compound, space group, case, theory, result, observed
SnY2GeO7, Cm, -, r2SCAN, enthalpy of formation -2.8 eV per atom, -
PbCu2Zr, P63/mmc, at the lattice parameters of ZrCu2Sn, PBEsol, reflectance R at λ = 589 nm 57.55 %; real refractive index (589 nm) 4.922; imaginary refractive index (589 nm) 3.364; real refractive index (193 nm) 1.345; imaginary refractive index (193 nm) 2.327, -
AsCl3, R-3, -, vdW-DF, atomic volume 33 Å³ per atom, -
SnTe, P63/mmc, on the lattice of PbTe, PET-MAD-S 1.6 (machine-learned potential), C44 26.79 GPa; ν (Hill average) 0.239; longitudinal sound speed in the polycrystalline material 3.092 km/s; polycrystalline shear wave velocity 1.811 km/s; Debye temperature (elastic) 182.0 K, "unstrained SnTe (Fm-3m): Poisson's ratio 0.267 (isotropic average of measured elastic constants), longitudinal speed of sound 3.23 km/s (298 K), transverse speed of sound 1.75 km/s (ultrasonic pulse echo); unstrained SnTe (cubic, Fm-3m): Debye temperature 132 K"